DFT results

Calculations on ordered In₃P₀.₅Sb₁.₅Bi in Cm with PBEsol yield a calculated band-gap energy of 0.00 eV. With HSE06, we obtain for Ni₄BSi in P4/mmm a calculated band-gap energy of 0.00 eV. Calculations on stannite CdCu₂GeTe₄ (under uniaxial strain of +1% in the [001] direction) with B1WC yield a calculated band-gap energy of 0.65 eV. Calculations on CoO2 in R-3m with HSE06+D3(BJ) (remark: doubtful) yield a calculated band-gap energy of 2.26 eV. With r2SCAN, we obtain for Sn3Pt2Te10 in P-3m1 a calculated band-gap energy of 0.00 eV. Calculations on ordered Sr₀.₅Ca₀.₅Y₂O₄ in Amm2 ((001) in-plane biaxial strain of +1.2%) with DD-r2SCANH yield a calculated band-gap energy of 5.78 eV. Calculations on Nb3P2 in P4/mbm (on the lattice of Nb3B2) with HSE06 yield a calculated band-gap energy of 0.00 eV. Calculations on KRbGeF₆ in P312 with PBE0 yield a calculated band-gap energy of 8.92 eV. With MGGAC, we obtain for R-niobium pentoxide ((100) in-plane biaxial strain of +1.5%) a calculated band-gap energy of 3.07 eV. Experimentally, unstrained Nb2O5 (amorphous) has a band gap of 3.4 eV. With evGW0@r2SCAN, we obtain for ordered Mg₀.₄Hg₀.₂Zn₀.₄Te in I4̄m2 a calculated band-gap energy of 2.19 eV. Calculations on LaGaO3 in Pm-3m with HSE06 yield a calculated band-gap energy of 4.75 eV. In experiments on LaGaO3 (Pnma), the band gap is 4.4 eV. With SCAN, we obtain for Al₆CuAgCo₂ in P3m1 a calculated band-gap energy of 0.00 eV.